## SnPbCd8Se2Te8 [Cmmm]
BLYP results
DOS within ~0.4 eV of E_F: 0.321 states/eV per atom

## Pd8AuIn2 [Immm], (001) facet, t_film = 12.0 Å
HISS results
calculated band gap: 0.00 eV

## ZrNi2Cu [I4/mmm]
BEEF-vdW results
DOS within ~0.2 eV of E_F: 0.434 states/eV per atom
average Fermi velocity: 4.284 10⁵ m/s

## Cd5HgO6 [C2/m]
HSE06 results
remark: doubtful: the average over energy may be far from the value at the Fermi level itself, and can even change the other way
DOS within ~0.4 eV of E_F: 0.109 states/eV per atom

## YScIn2N4 [C2/m], Ge(In) defect (site 2 of 2), 12.5% Ge doping
r²SCAN results
a-axis length: 21.52 Å
b: 3.299 Å
unit cell dimension c: 5.747 Å
average nearest-neighbor distance at the 6-coordinate dopant site: 2.205 Å
relative variation of the volume per atom: -1.173 %

## theta-TaN [P-6m2], B substituting for N, 1 in 18
HSE06 results
remark: doubtful: it includes the strain energy of another functional's geometry
substitutional energy: 3.40 eV

## skutterudite SrRu4Sb12, Ge(Sb) defect, 1/24 substitution
LDA results
remark: doubtful: it includes the strain energy of another functional's geometry
substitutional energy: 0.69 eV

## Rh2Pd3, (0001) film, slab thickness ca. 11 Å, Miller indices {111} referred to the underlying cubic lattice
GGA-PBEsol results
DOS within ~0.2 eV of E_F: 2.307 states/eV per atom

## triclinic copper tungstate [P-1], Ir(W) defect, 1/4 substitution
BEEF-vdW results
remark: not the ground state; doubtful: it includes the strain energy of another functional's geometry
substitutional energy: 6.63 eV

## InGaAl3P5 [Imm2], (100) facet, t_film = 5.9 Å
GGA-PBEsol results
calculated band gap: 0.31 eV

## CsBH4 [F-43m], (001) surface, 14.4 Å film
HISS results
calculated band gap: 7.25 eV

## Ir2Bi2TeS [P21]
r²SCAN results
E_f: -0.27 eV per atom

## Nb3S5 [P1], Ta substituting for Nb (site 3 of 6), 1 in 12
HSE06 results
substitutional energy: 0.13 eV

## Ti5GeSb2 [I4/mcm]
GGA-PBEsol results
lowest optical-branch frequency at the BZ center (negative for an imaginary mode): 73.70 cm-1

## Pd5HgAs [P4/mmm], Cu substituting for Pd (12-fold site), 1 in 20
GGA-PBEsol results
DOS within ~0.4 eV of E_F: 0.370 states/eV per atom

## NiGe (nickel germanide) [P4/nmm], (001) facet, t_film = 4.8 Å
HSEsol+SOC results
remark: doubtful: it includes the strain energy of another functional's geometry
γ_surf: 1.36 J m⁻²

## SrMgGe3 [Cmcm]
HSEsol results
calculated band gap: 0.00 eV

## WIr2Co [Amm2]
GGA-PBEsol results
DOS within ~0.4 eV of E_F: 0.675 states/eV per atom
electron spin polarization in an energy window around E_F: 2.13 %
largest single-site spin moment (m_max): 0.526 μ_B

## H2Ti6O13 [C2/m]
GGA-PBEsol results
calculated max. energy gap near E_F: 3.006 eV
calculated energy gap between occupied and unoccupied states: 3.006 eV

## Cs2MgMnF6 [P4/mmm]
r²SCAN results
density: 4.957 g cm⁻³
average nearest-neighbor distance: 2.264 Å
a-axis length: 6.008 Å
unit cell dimension c: 4.260 Å
mean Cs–neighbor distance (12 nearest neighbors): 3.007 Å

## CdCl2 [R-3m]
LDA results
cell volume per atom: 22.8 Å³/atom
experiment: volume = 24.94 Å³/atom (diffraction)

## delafossite PtCoO2, Se(Co) defect, 1/7 substitution
r²SCAN results
a-axis length: 2.864 Å
unit cell dimension c: 18.01 Å
average nearest-neighbor distance at the 6-coordinate dopant site: 2.023 Å
relative variation of the volume per atom: 3.856 %

## Mg2La4HgSn [Pmmm]
HISS results
DOS within ~0.4 eV of E_F: 0.680 states/eV per atom

## MoAl5 [P6322], Bi(Mo) defect, 1/8 substitution
optB88-vdW results
DOS within ~0.4 eV of E_F: 0.316 states/eV per atom

## In3AsSb2 [C2/m], Sn(Sb) defect (next to 5 In and 1 Sb), 1/8 substitution
r²SCAN results
a-axis length: 6.095 Å
b: 5.944 Å
unit cell dimension c: 18.04 Å
average nearest-neighbor distance at the 6-coordinate dopant site: 3.037 Å
relative variation of the volume per atom: 0.098 %

## ZrNiCuAl [F-43m]
GGA-PBEsol results
a-axis length: 6.109 Å

## BaLa2Se3 [P-3m1], Cl substituting for Se (next to 3 Ba and 3 La), 1 in 12
r2SCAN+SOC results
remark: doubtful: it includes the strain energy of another functional's geometry
substitutional energy: 0.63 eV

## Rb2CaThSe4 [P2/m], Ce substituting for Th, 1 in 4
HSE06 results
calculated max. energy gap near E_F: 2.021 eV
calculated energy gap between occupied and unoccupied states: 2.021 eV

## Be2Ge2PSb2As [P1]
HSE06 results
E_f: -0.13 eV per atom

## Y2CoRh3B4C2 [C222]
r²SCAN results
DOS within ~0.4 eV of E_F: 0.446 states/eV per atom
E_mix (ref. YRh2B2C and YCo2B2C, both I4/mmm): 7.891 meV per atom

## Ti2CoIr3 [Pmn21]
MACE-MPA-0 (machine-learned potential) results
cell volume per atom: 14.1 Å³/atom

## Pd4Au3Sn [I4/mmm], (100) facet, t_film = 4.2 Å
HSE12s results
remark: doubtful
DOS within ~0.2 eV of E_F: 0.399 states/eV per atom